{"compound": "rhombohedral HgIn₄P₄S", "space_group": "R3m", "method": "DD-r2SCANH with spin-orbit coupling", "smallest vertical gap relative to the band gap E_g, both from DD-r2SCANH [eV]": 0.00}
{"compound": "orthorhombic Tb₆RhCd₅", "space_group": "Immm", "method": "r²SCAN", "density [g/cm3]": 9.00, "energy relative to competing phases [meV atom⁻¹]": 7, "electronic density of states at the Fermi level N(E_F) [per eV per atom]": 0.65}
{"compound": "orthorhombic LiNiMnO₄", "space_group": "Imma", "system": "start: r²SCAN+U", "method": "G0W0 from r2SCAN+U", "G0W0(r2SCAN+U) quasiparticle gap [eV]": 1.20, "G0W0/r2SCAN+U lowest spin-allowed direct bandgap [eV]": 1.57, "energy separation between spin-up and spin-down conduction band minima from single-shot GW on r2SCAN+U [eV]": 1.08, "exchange splitting of the valence band maximum from G₀W₀ on top of r²SCAN+U [eV]": 0.96}
{"compound": "tetragonal copper aluminum ditelluride", "space_group": "I4̄2d", "method": "r2SCAN+rVV10", "calculated VBM–CBM gap [eV]": 1.69, "lab value": "band gap 2.06 eV"}
{"compound": "antifluorite rubidium oxide", "method": "r²SCAN", "bulk elastic modulus [GPa]": 28}
{"compound": "monoclinic zirconium nitride fluoride", "space_group": "P2₁/c", "method": "r2SCAN+rVV10", "bulk elastic modulus [GPa]": 169}
{"compound": "Hf₂CSe MAX phase", "method": "r2SCAN+rVV10", "net magnetic moment μ [μB/atom]": 0.00}
{"compound": "GeV2O6", "space_group": "P42/mnm", "method": "r2SCAN+U", "maximum atomic magnetic moment μ_max [Bohr magnetons]": 0.81, "magnetisation μ_0M [T]": 0.00, "energy change from FM to the most stable non-FM ordering [meV per magnetic atom]": -9}
{"compound": "cubic magnesium oxide", "space_group": "F4̄3m", "system": "temperature: 300, mass of: O, mass: 1.0", "method": "Boltzmann equation in the hybrid HSE06, with O's mass set to 1", "relative coherence contribution to the lattice thermal conductivity at room temperature (BTE, HSE06, mass of one element modified) [%]": 1.00, "relative contribution of four-phonon processes to the scattering of heat-carrying modes at room temperature, from the HSE06 Boltzmann transport equation with the atomic mass of one element modified [%]": 1.0, "κ_L-weighted median phonon MFP at room temperature (HSE06 BTE, one element's atomic mass modified) [nm]": 96.1, "κ_lat(300 K) along the a axis from the BTE with HSE06 force constants and mass substitution on one element [W/mK]": 166.31, "HSE06 phonon thermal conductivity in the b direction at room temperature from Boltzmann transport theory with one element's mass artificially altered [W/mK]": 166.31, "κ_ph parallel to c at room temperature from the Peierls–Boltzmann equation at the HSE06 level, with one element assigned a different mass [W/mK]": 166.31}
{"compound": "tetragonal ZrPt₂Cu", "space_group": "P4/mmm", "method": "r²SCAN", "average volume per atom [Å³/atom]": 15.7}
{"compound": "monoclinic Tb₅SnTe₅", "space_group": "C2/m", "method": "phonons alone in r2SCAN, at 300 K", "mean free path of conduction electrons at room temperature with the r2SCAN meta-GGA [nm]": 12.6}
{"compound": "trigonal BaGeTeO₆", "space_group": "P312", "method": "r²SCAN", "remark": "without LO-TO splitting", "highest-frequency Γ mode without LO–TO splitting [cm^-1]": 718}